Computed values

Q: What does HSE give for CuHg2BS4 in I-4 (temperature: 300)?
A: The lattice thermal conductivity along the most conductive direction at 300 K from the Boltzmann transport equation with HSE06 is 1.12 W m⁻¹ K⁻¹, the directionally averaged lattice thermal conductivity κ_L of the isotopically pure crystal at 300 K from the HSE06 phonon BTE is 1.06 W m⁻¹ K⁻¹, the proportion of heat-carrying phonon scattering due to 4-phonon interactions at 300 K (Peierls-Boltzmann equation, HSE06 hybrid functional) is 26.0 %, the phonon mean-free-path at a normalised accumulated thermal conductivity of 0.5 at 300 K (Peierls–Boltzmann equation, HSE06) is 38.0 nm, the 300 K lattice thermal conductivity (LTC) along a from the Peierls–Boltzmann equation using HSE06 is 1.12 W m⁻¹ K⁻¹ and the κ_L along b at 300 K (BTE, HSE06) is 1.12 W m⁻¹ K⁻¹.

Q: What does r²SCAN give for the (11-20) surface plane of CdZnTeS in R3m?
A: The surface energy is 0.35 J/m^2.

Task: estimate the r2SCAN with the gap of HSE06, with independent particles result for potassium tellurite in P-3.
Answer: film extinction coefficient at 365 nm 0.00 and film refractive index at 365 nm 1.82

Task: estimate the r²SCAN result for BaMg2O3 in C2/m.
Answer: density 4.12 g/cc, decomposition energy ΔE_d (compound minus competing phases) 156 meV/atom and cohesive energy (E_coh) 5.08 eV/atom

Task: estimate the r2SCAN+DMFT at 600 K with J = 0.5 eV and a fixed double counting, paramagnetic, with an assumed rate for phonons result for MnCoGa in I4mm (j: 0.5, double counting: fixed, bands: r2scan, kelvin: 600).
Answer: ρ (paramagnetic, DMFT, T = 600 K) 101 μΩ·cm and DMFT thermopower in the paramagnetic state at 600 K -1 uV/K

Task: estimate the r2SCAN+rVV10 result for CsSmTe2 in P6_3/mmc (remark: 4f moments left out).
Answer: magnetization M 0.00 Bohr magnetons per atom

Q: What does r²SCAN give for Mg6Cd3In in P2_1/m?
A: The density is 4.61 g/cc, the decomposition energy ΔE_d (compound minus competing phases) is 17 meV/atom, the cohesive energy (E_coh) is 1.68 eV/atom and the N(E_F) is 0.31 per eV per atom.

Q: What does r2SCANh give for MgSb2O6 in P42/mnm?
A: The calculated E_g is 3.16 eV.
Experiment gives it a band gap of 4.05 eV (powder, UV-vis diffuse reflectance).

Task: estimate the r2SCAN's bands with HSE06's correction to the gap (with spin-orbit coupling) result for Ga2SiS in I-42d (temperature: 600, carriers: holes, doping: 19).
Answer: calculated fundamental gap including spin–orbit effects 2.08 eV

Q: What does derived from AMSET without the carriers' screening of phonons (r2SCAN's bands fitted to HSE06's, with spin-orbit coupling), and from the phonons' Boltzmann equation (r2SCAN+rVV10) give for KBaSb in P-62m?
A: The peak p-type ZT at 900 K with the lattice thermal conductivity scaled from 300 K is 0.446.

Q: What does r2SCAN+D4 give for the (10-12) surface plane of hexagonal GST-147 in P-3m1?
A: The surface energy is 0.37 J/m^2.

Q: What does r2SCAN, intrinsic part, bands filled at 300 K give for Ba4Mg in I4/mmm (remark: without its moments)?
A: The σ_SH (r2SCAN, spin ∥ spin current) is 155 ħ/e S/cm and the spin Hall conductivity σ_SH from the r2SCAN meta-GGA is 319 ħ/e S/cm.